DFT results

formula	space group	case	theory	remark	result	expt.
Li3LaAs2	-	(10-10) film, about 11 Å thick	LDA	-	ionization energy 3.97 eV	-
Ga8P2As4BiSb	I-42m	-	HSE06	-	calculated energy gap 0.78 eV	-
Ga2AlAsTe2S	Cm	-	PBEsol	-	E_f -0.43 eV atom⁻¹	-
Ti7Co6	R-3m, no. 166	-	MACE-MPA-0 (machine-learned potential)	-	E_f -0.34 eV atom⁻¹	-
Sc4BiS2	P21/m, no. 11	V_Sc⁰ defect (4-fold site), supercell size: 28 atoms, reference: pure elements	PBEsol	-	E_form 1.98 eV	-
CaHf3Pd12	P4/mmm, no. 123	Zr_Hf defect (site 1 of 2), site fraction 1/6	optPBE-vdW	-	energy of substitution 0.19 eV	-
HfTaSe	P4/nmm, no. 129	-	rVV10	-	E_f -0.69 eV atom⁻¹	-
CuSbF6	R-3, no. 148	Sb_Cu⁰ defect, 32-site supercell	EV93	doubtful	spin polarisation near the Fermi level -6.34 %	-
Ag2Cu3In	P3m1, no. 156	Mg_Ag defect (site 3 of 4), site fraction 1/16	PET-OMat-S (machine-learned potential)	-	energy of substitution -0.62 eV	-
RbMgCrF6(11-20) surface	P312, no. 149	10.5 Å thick film	TASK	-	net spin moment 0.33 Bohr magnetons per atom	-
Hf4TiVN4	Cm	-	PBEsol	-	incompressibility 223 GPa	-
KAgSe	P4/nmm	-	PET-MAD-S 1.6 (machine-learned potential)	-	cell volume per atom 26.2 Å³/atom	volume 25.84 Å³/atom (diffraction)
VFe4Al3	P4/mmm, no. 123	-	PBEsol+DMFT	-	maximum PM-phase persistent d-shell moment 0.581 Bohr magnetons; largest instantaneous d-shell magnetic moment 1.790 Bohr magnetons	-
PtPd5Ag4(110) surface	P4/mmm, no. 123	3.9 Å thick film	HSE06	-	calculated energy gap 0.00 eV	-
Mg2PN3	Cmc21	-	HSE06	-	unit-cell parameter a 9.701 Å; unit cell dimension b 5.641 Å; unit cell dimension c 4.693 Å	a = 9.759, b = 5.635, c = 4.743 Å (diffraction, on the paper's own axes)
PrSF	P4/nmm, no. 129	-	GAM	-	net spin moment 0.67 Bohr magnetons per atom	-